DFT results

* TiNi2Zn (P4/mmm): r²SCAN E_f -0.4 eV per atom
* BaAuO2 (Cmmm): GAM E_f -1.1 eV per atom
* PtNi2In4 (R-3m), +3% [0001] uniaxial strain: PBEsol V/N 19 Å3/atom
* CoIr4Zn (P4/mmm): PBEsol wavenumber of the lowest-lying optical phonon at the Brillouin zone centre (negative if imaginary) 63.39 cm⁻¹
* NbPtCu4 (F-43m), under biaxial strain of +2.4% in the (001) plane: PBEsol V/N 13 Å3/atom
* SmIr3B (Pm-3m): mBEEF DOS near EF (about ±0.2 eV) 1.998 states/eV per atom, degree of spin polarisation around EF 75.78 %, maximum spin magnetic moment on a single atom 5.238 μ_B
* monoclinic Sc2O3, at p = 1.5 GPa: HSE12s V/N 11 Å3/atom [observed: Sc2O3 (Ia-3) at ambient pressure: volume 11.92 Å³/atom (diffraction)]
* ordered CaZn2Al0.5Ga1.5 (C222): LDA DOS near EF (about ±0.2 eV) 0.320 states/eV per atom